| Compound | Space group | System | lab value | Theory | Remark | Cell volume per atom [Å^3/atom] |
|---|---|---|---|---|---|---|
| LaInO3 | R-3c | - | LaInO3 (Pnma): volume = 13.97 Å³/atom (295 K, diffraction) | DFT-r2SCAN | - | 14.1 |
| Al5 As5 Ga1 Sb1 | P3m1 | - | - | DFT-PBEsol | - | 23.8 |
| Au2 Ti1 | I4/mmm | - | volume = 16.74 Å³/atom (diffraction) | DFT-r2SCAN | - | 16.9 |
| Al1 Cu2 Ni2 | I4/mmm | - | - | DFT-HSE06 | doubtful: it relaxed to a cell whose proportions differ from the given one's by over 8% | 11.6 |
| Ga1 Nb1 Zn2 | P4/mmm | uniaxial strain ∥ [100]: -0.75% | - | DFT-PBEsol | - | 14.7 |
| Cu3Au-type Pt$_{3}$Pb | - | - | volume = 16.71 Å³/atom (diffraction) | PET-OMat-S (machine-learned potential) | - | 17.6 |
| Al1 Ga3 N2 P2 | I4/mmm | - | - | DFT-PBEsol | - | 13.0 |
| Ge2 Ni1 Ru1 Sr1 | I$\bar{4}$m2 | - | - | DFT-HSE06 | - | 18.4 |